Calculated properties

crystal  symmetry  case  measured  functional  remark  result
K4 Nb6 O17  Pna21, no. 33  -  -  revPBE+D3  the highest of several in any direction  longitudinal-optical (LO) phonon frequency at the Brillouin zone center 918 1/cm
Ag1 Bi1 P2 Se6  R-3, no. 148  on the r2SCAN+rVV10 structure  smallest direct gap = 1.67 eV (20 K, micro-thermoreflectance)  CAM-B3LYP  -  calculated min. direct gap 4.43 eV
Ti2AlC MAX phase  -  -  shear modulus = 118 GPa (polycrystal, ultrasonic speeds of sound), Young's modulus = 277 GPa (MAX phase), Poisson's ratio = 0.19 (polycrystal, ultrasonic speeds of sound)  MS2  -  isotropic shear modulus 126 GPa; Young's modulus of a randomly oriented polycrystal 293 GPa; Poisson's ratio (polycrystalline average) 0.168; elastic tensor component C11 327 GPa; elastic tensor component C12 63.5 GPa; elastic tensor component C13 63.1 GPa
Al1 Ge1 Nd1  I41md, no. 109  -  -  r²SCAN0  -  atomic volume 22.0 Å3/atom
hedenbergite (CaFeSi2O6)  -  -  a = 9.851, b = 9.021, c = 5.252 Å (powder XRD, on the paper's own axes)  r²SCAN+rVV10  -  a 9.821 Å; unit cell dimension b 8.942 Å; c-axis lattice parameter 5.212 Å; ∠(a, c) 104.14 deg
FeB-type TiB  -  -  formation enthalpy = -38.3 kcal/mol, or -0.83 eV/atom (298 K, high-temperature equilibrium)  revTPSS  -  formation energy from the elements -0.92 eV atom⁻¹
epsilon-TeI4  -  on the r2SCAN+rVV10 structure  -  B3LYP  it relaxed far from the starting structure  calculated band gap 2.61 eV
Ga2 S5 Sn2  Pna21, no. 33  -  volume = 23.33 Å³/atom (diffraction)  revPBE  -  atomic volume 26.5 Å3/atom
Ruddlesden-Popper Sr2TiO4  I4/mmm  -  highest zone-centre phonon = 578 cm⁻¹ (powder, Raman)  PBE  without LO-TO splitting  ω_max(Γ) 537 1/cm
cubic KMnF3  -  -  volume = 14.66 Å³/atom (190 K, diffraction)  r2SCAN  -  atomic volume 14.7 Å3/atom
Sc5 Si3  P63/mcm, no. 193  -  -  r²SCAN+rVV10  -  cohesive energy 5.27 eV atom⁻¹
L10 FePt  P4/mmm  -  net moment = 1.7 μB/atom  PBE  -  net magnetic moment μ 1.64 μB per atom
Sr-åkermanite (Sr2MgSi2O7)  P-421m  -  volume = 13.81 Å³/atom (293 K, diffraction)  optB88-vdW  -  atomic volume 13.9 Å3/atom
K1 S8 Sb5  Pc, no. 7  -  -  SCAN  -  formation energy from the elements -0.43 eV atom⁻¹
Ga1 P1  -  on the r2SCAN structure  band gap = 2.26 eV (cubic, 300 K)  r²SCAN0  -  calculated band gap 3.06 eV
Rb1 Se2 Tb1  R-3m, no. 166  -  volume = 30.37 Å³/atom (153 K, diffraction)  vdW-DF2  -  atomic volume 33.1 Å3/atom
monoclinic B2S3  P21/c  -  formation enthalpy = -60.3 kcal/mol, or -0.523 eV/atom (298.15 K, crystalline)  HSE06  -  formation energy from the elements -0.47 eV atom⁻¹
hematite (Fe2O3)  -  -  band gap = 2.2 eV (hematite, direct)  r²SCANh  -  calculated band gap 2.86 eV
C3 Cr7  Pnma, no. 62  -  a = 4.526, b = 7.01, c = 12.142 Å (diffraction, on the paper's own axes)  r2SCAN  -  a 4.500 Å; unit cell dimension b 6.944 Å; c-axis lattice parameter 11.962 Å
Bi2 Ge3 O9  P63/m, no. 176  -  -  r²SCAN0  -  calculated band gap 5.84 eV
ZrI3  Pmmn  -  ZrI3 (P63/mcm): volume = 37.78 Å³/atom (diffraction)  vdW-DF2  -  atomic volume 42.9 Å3/atom
Cl1 Na3 O4 W1  P4/nmm, no. 129  -  -  rev-vdW-DF2  -  formation energy from the elements -2.21 eV atom⁻¹
calcite-type FeBO3  R-3c  -  -  r²SCAN+D3  D3 may have made this false; with HSE06's ε∞  top Γ-point phonon frequency ν_max with the long-range dipole-dipole (LO-TO) correction 1384 1/cm
alpha-Cr2O3  -  -  -  PBEsol  in its own antiferromagnetic order  net magnetic moment μ 0.00 μB per atom
Au2 Hf1  I4/mmm, no. 139  -  -  PBE0  -  formation energy from the elements -0.58 eV atom⁻¹
ThSi2-type BaGe2  I41/amd, no. 141  -  -  LAK  -  formation energy from the elements -0.45 eV atom⁻¹
B19 TiPt  Pmma  -  a = 4.55 Å (powder, X-ray diffraction, on the paper's own axes)  SCAN  -  a 4.572 Å; unit cell dimension b 2.748 Å; c-axis lattice parameter 4.820 Å
orthorhombic SrPbO3  -  -  band gap = 1.76 eV (optical)  HSE06, corrected for spin-orbit coupling  -  calculated min. direct gap 1.40 eV
β-Ti3Au  Pm-3n  -  -  r²SCAN-L  -  net magnetic moment μ 0.00 μB per atom
rock-salt EuO  -  -  a = 5.144 Å (298.15 K)  r²SCAN+D3  -  a 5.026 Å
tetragonal CsPb2Br5  I4/mcm, no. 140  -  a = 8.476, c = 15.197 Å (powder XRD)  revTPSS  -  a 8.469 Å; c-axis lattice parameter 15.854 Å
inverse spinel NiFe2O4  Imma  -  NiFe2O4 (inverse spinel, Fd-3m): saturation moment per atom = 0.343 μB (0 K)  B3LYP  -  net magnetic moment μ 0.29 μB per atom